Calculated properties

According to LDA, Al2 Ga1 P3 (space group I-4m2) has a bulk modulus of 89 GPa.

According to EAM (force field), Co3 Fe4 Pd1 (space group P4/mmm) (remark: doubtful: it relaxed to a cell whose proportions differ from the given one's by over 8%) has a bulk modulus of 186 GPa.

According to rev-vdW-DF2, S1 Se1 Ti1 (space group P3m1) (on the lattice of HfSSe) has a bulk modulus of 16 GPa.

At the LDA level, F2 H1 Y1 (space group P4/mmm) shows a bulk modulus of 65 GPa.

In experiments on ZrN (Fm-3m), the bulk modulus is 248 GPa. At the vdW-DF-cx level, B1 zirconium nitride shows a bulk modulus of 273 GPa.

According to Stillinger-Weber (force field), Hg1 Se1 Te1 Zn1 (space group P3m1) has a bulk modulus of 53 GPa.

In experiments on unstrained NiSi (P213), the bulk modulus is 161 GPa (powder, diamond anvil cell XRD at room temperature). At the PBE level, nickel monosilicide (space group P2₁3) (on the lattice of RuSi) shows a bulk modulus of 39 GPa.

At the PBEsol level, In2AlSb3 (space group I-4m2) shows a bulk modulus of 47 GPa.

At the PBE level, C1 Hf1 N1 Nb1 (space group P4/mmm) shows a bulk modulus of 285 GPa.

According to GFN1-xTB (tight binding), GaAlP2 (space group P-4m2) has a bulk modulus of 69 GPa.

According to MACE-MPA-0+D3(BJ) (machine-learned potential), cubic barium zirconate (on the lattice of SrZrO3) has a bulk modulus of 187 GPa.

At the PBE level, NbZr2O6 (space group Immm) shows a bulk modulus of 244 GPa.

In experiments on HgTe (zincblende, F-43m), the bulk modulus is 42.3 GPa. At the PET-OMat-S (machine-learned potential) level, rock salt mercury telluride (space group Fm-3m) (started as R-3m) shows a bulk modulus of 51 GPa.

According to PBE, Y5Si3Ge (space group P63/mcm) has a bulk modulus of 72 GPa.

According to PET-OMat-S (machine-learned potential), Co2 Ni1 Ru1 Si8 (space group P2/m) has a bulk modulus of 163 GPa.

At the GFN1-xTB (tight binding) level, C1 Si7 (space group I-42m) shows a bulk modulus of 108 GPa.

According to PET-MAD-S 1.6 (machine-learned potential), In3GaSb4 (space group R3m) has a bulk modulus of 44 GPa.

According to PET-OMat-S (machine-learned potential), Cr1 N1 Ti1 (space group P3m1) has a bulk modulus of 193 GPa.

At the PET-OMAD-S (machine-learned potential) level, Cr3 Mo1 O12 (space group R-3) shows a bulk modulus of 53 GPa.

According to PET-OMat-S (machine-learned potential), Ag3 Cl4 Li1 (space group P-43m) has a bulk modulus of 27 GPa.

At the PET-OMat-S (machine-learned potential) level, As1 In3 P1 Sb1 (space group Imm2) shows a bulk modulus of 46 GPa.

At the MACE-MPA-0 (machine-learned potential) level, Ca3 Mn1 O4 (space group Pm-3m) shows a bulk modulus of 112 GPa.

According to PBE+D3(BJ), Sb4SeTe5 (space group R-3m) has a bulk modulus of 40 GPa.

Experiment gives Ni (Fm-3m) a bulk modulus of 177.3 GPa (fcc). According to EAM (force field), nickel (space group Fm-3m) has a bulk modulus of 181 GPa.